HISS gives Co8Ga (I4/mmm, No. 139) a DOS within ~0.2 eV of EF of 0.307 states/eV per atom, a spin polarization near EF of -33.27 % and a largest atomic spin magnetic moment of 1.843 μ_B.
DFT (r2SCAN) gives Ge substituting for C (next to 4 W) in W2TiSiC4 (P3m1) (1 in 16) (remark: doubtful: the average over energy may be far from the value at the Fermi level itself, and can even change the other way) a DOS within ~0.4 eV of EF of 0.438 states/eV per atom.
SevenNet-l3i5 (machine-learned potential) gives scheelite lanthanum niobate (remark: doubtful: the cell is unstable against strain in DFT) a G_VRH of 20.26 GPa, an E_Hill of 57.14 GPa, a stiffness matrix element C11 of 169.5 GPa, a stiffness matrix element C12 of 103.4 GPa, a stiffness matrix element C13 of 68.54 GPa and a stiffness matrix element C33 of 144.3 GPa.
mBEEF gives the (0 1 0) surface of SrTeF6 (C2/m, No. 12) (9.5 Å thick film) an E_vac − E_VBM of 6.73 eV.
r2SCAN+SOC predicts that the (10-10) surface of Sc4RhPd2Ga (R-3m, No. 166) (4.0 Å thick film) has a work function Φ of 3.27 eV.
hybrid DFT (HSE06) gives a neutral P antisite on the Ga site (PGa) (site 5 of 6) in Ga2PSb (P1, No. 1) (24-atom cell, μi = μi(pure element)) (remark: doubtful: it includes the strain energy of another functional's geometry) an energy of formation of 2.51 eV.
PET-OMat-S (machine-learned potential) predicts that Pt2NiAgAl6 (P3m1, No. 156) has an E_f of -0.65 eV atom⁻¹.
DFT (LDA) gives a neutral Ge vacancy defect (VGe) (4-fold site) in Ru3Ge7 (Im-3m, No. 229) (supercell of 40 atoms) a DOS within ~0.4 eV of EF of 0.486 states/eV per atom.
hybrid DFT (HSE06) gives a (010)-oriented film of CaMg2Cu2 (thickness t ≈ 9 Å (ordered-cell indices), In substitution at the outermost Mg sites) (remark: doubtful) a DOS within ~0.2 eV of EF of 0.576 states/eV per atom.
hybrid DFT (HSE06) predicts that AlBiS2 (P-1, No. 2) has a computed energy band gap of 0.00 eV.
hybrid DFT (HSE06) predicts that a neutral Ge vacancy defect (VGe) (site 11 of 11) in Sn5Ge11 (P1, No. 1) (supercell of 48 atoms, under germanium-rich conditions) (remark: doubtful: it includes the strain energy of another functional's geometry) has an energy of formation of 1.39 eV.
hybrid DFT (HSE06) predicts that AgZnGaTe3 (Cm, No. 8) has an a-axis length of 14.60 Å, a b lattice parameter of 4.367 Å, a unit-cell edge length c of 6.323 Å, a D_calc of 5.715 g/cc, an average nearest-neighbour interatomic distance of 2.650 Å and a lattice angle β of the conventional cell of 115.6 degrees.
DFT (r2SCAN) gives Ga incorporated on the Co sublattice (GaCo) (site 1 of 2) in Sc4FeCo3 (I4/mmm, No. 139) (sublattice concentration 1/12) a DOS within ~0.4 eV of EF of 0.494 states/eV per atom.
DFT (r2SCAN) predicts that α-dipotassium ditelluride has an a-axis length of 9.565 Å and a unit-cell edge length c of 6.538 Å. Measurements on it find a = 9.664, c = 6.478 Å (diffraction).
DFT-PBEsol predicts that the (0 0 1) surface of Mo2VO6 (P42/mnm, No. 136) (12.5 Å thick film) has a DOS within ~0.2 eV of EF of 0.438 states/eV per atom, a spin polarization near EF of 28.27 % and a largest atomic spin magnetic moment of 0.842 μ_B.
DFT (r2SCAN) predicts that Re incorporated on the Lu sublattice (ReLu) in M-type lutetium tantalate (C2/c, No. 15) (12.5% Re doping) has a total spin moment per cell of 2 μ_B.